{"compound": "TlLaSnCl6", "space_group": "P3", "method": "r2SCAN, of the electrons alone, at long wavelengths", "birefringence Δn": 0.057, "refraction index": 2.089}
{"compound": "Li4Zn5Si3", "space_group": "P3m1", "method": "r2SCAN+rVV10", "net spin moment [μB/atom]": 0.00}
{"compound": "BeB2", "space_group": "P6/mmm", "method": "DFT-r2SCAN", "cell volume per atom [Å³ per atom]": 7.1}
{"compound": "rock-salt AgBr", "space_group": "Fm-3m", "method": "r2SCAN+rVV10", "remark": "without LO-TO splitting", "highest phonon wavenumber at q = 0 (without LO–TO splitting) [cm⁻¹]": 92, "measured": "highest zone-centre phonon 79 cm⁻¹ (290 K, far-infrared reflection)"}